Simulation summary

Task: estimate the HSE06 result for a neutral S vacancy (site 1 of 3) in MgCd3S3Se (P3m1) (32-atom cell).
Answer: calculated largest energy gap near the Fermi level 2.129 eV and calculated energy gap between occupied and unoccupied states 2.129 eV

Task: estimate the DD-r2SCANH result for Rb2ZnPo2 (Ibam).
Answer: calculated largest energy gap near the Fermi level 2.495 eV and calculated energy gap between occupied and unoccupied states 2.495 eV

Task: estimate the HSE12 result for a neutral vacant carbon site (Va_{C}) (site 3 of 6) in C3 Si2 (Cm) (50-atom cell).
Answer: calculated largest energy gap near the Fermi level 0.695 eV and calculated energy gap between occupied and unoccupied states 0.695 eV

Q: What does PBE0+SOC give for phosphorus at the arsenic position (P_{As}) (site 4 of 4) in As4 Ga1 In3 (Pm) (1 in 16)?
A: The calculated largest energy gap near the Fermi level is 0.947 eV and the calculated energy gap between occupied and unoccupied states is 0.947 eV.
In experiments on undoped As4 Ga1 In3 (alloy, F-43m), the band gap is 0.57 eV (13 K, photoluminescence).

Q: What does r2SCAN+D3(BJ)-ATM give for bromine at the sulfur position (Br_{S}) in tolovkite (IrSbS) (P213) (1 in 8) (remark: doubtful: the moment doesn't fit the electron count, so bands are partly filled on this k-mesh)?
A: The calculated largest energy gap near the Fermi level is 1.222 eV and the calculated energy gap between occupied and unoccupied states is 0.000 eV.

Task: estimate the LDA result for 3R beta-CuCNS.
Answer: calculated largest energy gap near the Fermi level 2.228 eV and calculated energy gap between occupied and unoccupied states 2.228 eV
When CuCNS (R3m) is measured, the optical gap is 3.6 eV (β, p-type, absorption edge at 345 nm, diffuse reflectance).

Task: estimate the HSE06 result for zirconium at the hafnium position (Zr_{Hf}) in Hf1 Mo1 O10 V2 (Pmn21) (1 in 4).
Answer: calculated largest energy gap near the Fermi level 3.484 eV and calculated energy gap between occupied and unoccupied states 3.484 eV

Task: estimate the DD-RSH-CAM result for nitrogen at the oxygen position (N_{O}) in lutetia (Lu2O3) (R-3c) (1 in 18) (remark: doubtful).
Answer: calculated largest energy gap near the Fermi level 4.000 eV
Experimentally, undoped Lu2O3 (cubic, Ia-3) has a band gap of 5.8 eV.

Q: What does r2SCAN give for Na substituting for Ca in PbFCl-type CaHCl (P4/nmm) (1 in 8)?
A: The calculated largest energy gap near the Fermi level is 3.699 eV and the calculated energy gap between occupied and unoccupied states is 0.000 eV.

Q: What does r2SCAN give for I substituting for Br in Fr2LuAgBr6 (I4/mmm) (1 in 18)?
A: The calculated largest energy gap near the Fermi level is 3.404 eV and the calculated energy gap between occupied and unoccupied states is 3.404 eV.

Task: estimate the HSE06 result for carbon at the nitrogen position (C_{N}) in Br1 N1 Zn2 (Pna21) (1 in 8).
Answer: calculated largest energy gap near the Fermi level 2.052 eV, calculated energy gap between occupied and unoccupied states 2.052 eV, cell spin magnetic moment 1 μ_B and maximum site-projected spin moment 0.359 μ_B
In the lab, undoped Br1 N1 Zn2 (Pna21) shows a band gap of 3.28 eV.

Q: What does HSE06 give for Cs1 La1 Te2 (R3m)?
A: The calculated largest energy gap near the Fermi level is 2.502 eV and the calculated energy gap between occupied and unoccupied states is 2.502 eV.

Task: estimate the TM result for In substituting for Al in YAlO3 (Pnma) (25% In).
Answer: calculated largest energy gap near the Fermi level 5.081 eV and calculated energy gap between occupied and unoccupied states 5.081 eV

Q: What does DD-r2SCANH give for a neutral Rh vacancy in AgRhGeS4 (Imma) (28-atom cell) (remark: doubtful: the moment doesn't fit the electron count, so bands are partly filled on this k-mesh)?
A: The calculated largest energy gap near the Fermi level is 0.704 eV, the calculated energy gap between occupied and unoccupied states is 0.000 eV, the cell spin magnetic moment is 2 μ_B and the maximum site-projected spin moment is 0.218 μ_B.

Task: estimate the PBEsol+U result for gallium at the cobalt position (Ga_{Co}) in Co1 F6 Pt1 (R-3) (1 in 4) (remark: doubtful: the moment doesn't fit the electron count, so bands are partly filled on this k-mesh).
Answer: calculated largest energy gap near the Fermi level 1.013 eV and calculated energy gap between occupied and unoccupied states 0.000 eV

Task: estimate the PBE0-1/3+SOC result for Cu2 Ge1 Te4 Zn1 (I-4) (remark: doubtful).
Answer: calculated largest energy gap near the Fermi level 1.640 eV